Computed values

* BaCaNb₂O₆ (P4/mmm, #123), (110)-plane biaxial strain: +1.5%: DFT-PBEsol lattice constant a 4.036 Å, lattice constant c 8.176 Å, density 5.729 g/cm³, mean distance to the nearest neighbour 2.176 Å, shortest distance from Ca to its first shell of neighbours 2.809 Å, longest distance from Ca to its first shell of neighbours 2.894 Å
* MgCd₃Zn₂Te₆ (P3m1, #156), (0001)-plane biaxial strain: -1%: DFT-PBEsol lattice constant a 4.428 Å, lattice constant c 22.32 Å, density 5.513 g/cm³, mean distance to the nearest neighbour 2.716 Å, shortest distance from Cd to its first shell of neighbours 2.772 Å, longest distance from Cd to its first shell of neighbours 2.795 Å
* NbP (niobium phosphide) (I4₁md, #109), (001)-plane biaxial strain: -3%: DFT-PBE lattice constant a 3.242 Å, lattice constant c 11.79 Å, density 6.641 g/cm³, mean distance to the nearest neighbour 2.505 Å, shortest distance from P to its first shell of neighbours 2.505 Å, longest distance from P to its first shell of neighbours 2.526 Å; vs lab value: unstrained NbP (non-centrosymmetric tetragonal, I41md): a = 3.335, c = 11.379 Å (300 K, powder XRD); unstrained NbP (tetragonal, I41md): density 6.5 g/cm³ (298 K)
* TaMo₃S₆Se₂ (Pm, #6), (001)-plane biaxial strain: -2%: PBE+D3(BJ) lattice constant a 5.469 Å, lattice constant b 3.158 Å, lattice constant c 12.24 Å, density 6.436 g/cm³, mean distance to the nearest neighbour 2.419 Å, shortest distance from Ta to its first shell of neighbours 2.419 Å
* Na₄Cr₃Mn₃O₁₂ (F222, #22): PBE+U lattice constant a 5.963 Å, lattice constant b 8.980 Å, lattice constant c 17.84 Å
* ordered Sn₀.₂₅Ge₀.₁₂₅Si₀.₆₂₅ (Cmm2, #35): DFT-PBE lattice constant a 8.150 Å, lattice constant b 8.176 Å, lattice constant c 5.829 Å, density 3.852 g/cm³, mean distance to the nearest neighbour 2.463 Å
* Hf3ZrO8 (Amm2): DFT-PBEsol lattice constant a 3.572 Å, lattice constant b 7.143 Å, lattice constant c 10.29 Å, density 9.542 g/cm³, mean distance to the nearest neighbour 2.073 Å, shortest distance from Zr to its first shell of neighbours 2.073 Å
* α-quartz silica: DFT-PBE lattice constant a 5.029 Å, lattice constant c 5.518 Å, density 2.477 g/cm³, mean distance to the nearest neighbour 1.625 Å; vs lab value: a = 4.91, c = 5.394 Å (quartz), density 2.65 g/cm³ (α-quartz (low quartz))
* RbOH (rubidium hydroxide) (Cmcm, #63), (001)-plane biaxial strain: +2%: DFT-PBE lattice constant a 4.304 Å, lattice constant c 4.183 Å, density 2.976 g/cm³, mean distance to the nearest neighbour 1.573 Å, shortest distance from Rb to its first shell of neighbours 2.770 Å, strain normal to the (001) plane -0.840 %; vs lab value: unstrained RbOH (B33, Cmcm): density 3.203 g/cm³
* Al₂NCl, freestanding sheet: DFT-PBE lattice constant a 3.210 Å, lattice constant b 9.440 Å, mean distance to the nearest neighbour 1.953 Å, height between the outermost atoms 5.787 Å, shortest distance from N to its first shell of neighbours 1.827 Å, longest distance from N to its first shell of neighbours 1.837 Å
* HfNiGeSi (Pm, #6), (001)-plane biaxial strain: -2.4%: DFT-PBE lattice constant a 5.981 Å, lattice constant b 2.994 Å, lattice constant c 6.893 Å, density 9.092 g/cm³, mean distance to the nearest neighbour 2.457 Å, shortest distance from Si to its first shell of neighbours 2.291 Å
* MgNi₃O₄ (R3̄m, #166), (112̄0)-plane biaxial strain: -1.2%: DFT-PBEsol lattice constant a 5.817 Å, lattice constant c 7.060 Å, density 6.294 g/cm³, mean distance to the nearest neighbour 2.042 Å, shortest distance from Mg to its first shell of neighbours 2.042 Å, longest distance from Mg to its first shell of neighbours 2.066 Å
* NiCo2SiGe (P-6m2), -3% biaxial strain in the (0001) plane: DFT-PBE lattice constant a 3.676 Å, lattice constant c 5.089 Å, density 7.731 g/cm³, mean distance to the nearest neighbour 2.327 Å, shortest distance from Ge to its first shell of neighbours 2.463 Å, longest distance from Ge to its first shell of neighbours 2.545 Å
* PbRuP2 (R3m), at 4 GPa: DFT-PBEsol lattice constant a 3.820 Å, lattice constant c 20.00 Å, density 7.300 g/cm³, mean distance to the nearest neighbour 2.318 Å
* SnSb₂O₆ (R3, #146), R3 chemical order, 80% hetero-pairs: DFT-PBEsol lattice constant a 5.642 Å, lattice constant c 14.73 Å, density 5.622 g/cm³, mean distance to the nearest neighbour 2.039 Å
* Hg₂Co₂OF₆ (I4₁/amd, #141): PBE+U lattice constant a 7.526 Å, lattice constant c 10.54 Å